AuAg5 in P-62m
functional: r2SCAN
average DOS within approximately ±0.2 eV of the Fermi level: 0.275 states/eV per atom

rhombohedral tantalum diselenide in #166
functional: vdW-DF2
atomic volume: 25.6 Å^3/atom
experiment: TaSe2 (P63/mmc): volume 21.75 Å³/atom (diffraction)

monoclinic LiScAs₂O₇ in #5, neutral missing O atom (V_O) (site 2 of 4), 33-atom cell, from the pure elements
functional: HSE06
defect formation enthalpy ΔH_f: 2.31 eV

tetragonal Rb₂MgCl₂Br₂ in #139, (100)-oriented surface, 12.5 Å film
functional: r2SCAN
surface energy: 0.24 J/m2

monoclinic In₂TeSe in #8
functional: HISS
calculated energy gap: 1.46 eV

rhombohedral La₂GeI₂ in #166, two-dimensional (2D) nanosheet, 2 layers
functional: HSE06+D3
IP: 5.17 eV

tetragonal MgHf₄In₅ in #123, (101)-oriented surface, 9.2 Å film
functional: r2SCAN
surface energy: 1.42 J/m2

hexagonal VWRh₆ in #187
functional: rev-vdW-DF2
average DOS within approximately ±0.4 eV of the Fermi level: 0.689 states/eV per atom

monoclinic HfVO₄ in #14
functional: vdW-DF
largest on-site spin moment: 0.979 μB

Ir2NiCu2Al5 in Amm2, Si substituting for Al (next to 6 Al, 6 Cu and 2 Ni), 1 in 20
functional: LDA
average DOS within approximately ±0.4 eV of the Fermi level: 0.308 states/eV per atom

monoclinic CdHg₄ZnS₆ in #8, (010)-oriented surface, 6.1 Å film
functional: PET-OMat-S (machine-learned potential)
surface energy: 0.22 J/m2

monoclinic Mg₁₁YCu in #12, neutral Cu-on-Mg antisite defect (Cu_Mg) (next to 1 Cu, 12 Mg and 1 Y), 52-atom cell, from the pure elements
functional: HSE06
remark: doubtful: it includes the strain energy of another functional's geometry
defect formation enthalpy ΔH_f: 0.38 eV